First-principles data

AuBi2I (gold bismuth iodide) (P-3m1) by DFT (r2SCAN) -> calculated density 9.12 g/cc, energy relative to the most stable decomposition products 35 meV/atom, E_coh 2.46 eV/atom, density of states at the Fermi level 0.14 per eV per atom
La2ScGe2 (lanthanum scandium germanide) (P4/mbm) by DFT (r2SCAN) -> net magnetic moment μ 0.1 Bohr magnetons per atom
Y2NbB4N (P63/mmc) by DFT (r2SCAN) -> compression modulus 206 GPa
intermetallic WBe5 (F-43m) by DFT (r2SCAN) -> net magnetic moment μ 0.0 Bohr magnetons per atom
BaLaFe8 (P4/mmm) by DFT (r2SCAN) -> net magnetic moment μ 0.0 Bohr magnetons per atom
L12 VRh3 by DFT (r2SCAN) -> calculated energy gap 0.0 eV
Mg2ZrBr6 (magnesium zirconium bromide) (P21/m) by hybrid DFT (HSE06) -> calculated energy gap 0.9 eV
Sr2HfReO6 (strontium hafnium rhenium oxide) (P-62c) by DFT (r2SCAN) -> net magnetic moment μ 0.0 Bohr magnetons per atom
Rb2HfSe3 (rubidium hafnium selenide) (Cmc21) by DFT (PBE) -> mean atomic volume 36 Å^3/atom
Mn2O3(OH) (Cc) by r2SCAN+U -> enthalpy of formation -1.7 eV/atom
thorium oxytelluride (P4/nmm) by r2SCANh -> calculated lowest direct bandgap 1.59 eV, calculated density 8.54 g/cc, energy relative to the most stable decomposition products -94 meV/atom [lab value: optical gap = 1.45 eV (at an unstated temperature, by optical absorption, on a single crystal), density = 9.72 g/cm³ (PbFCl type, X-ray density, X-ray diffraction)]
Bi3Al2Te3I2Br7 (Cm) by rev-vdW-DF2 -> net magnetic moment μ 0.0 Bohr magnetons per atom
V3O5 (Cmcm) by DFT (PBE) -> calculated energy gap 0.0 eV [lab value: V3O5 (P2/c): optical gap = 0.62 eV (298 K)]
zinc-blende GeSi by DFT (r2SCAN) -> mean atomic volume 21 Å^3/atom
Fe3CoAl2 (P-3m1) by DFT (r2SCAN) -> mean atomic volume 12 Å^3/atom
ZrI2Cl2 (Cmmm) by DFT (PBE) -> calculated lowest direct bandgap 1.36 eV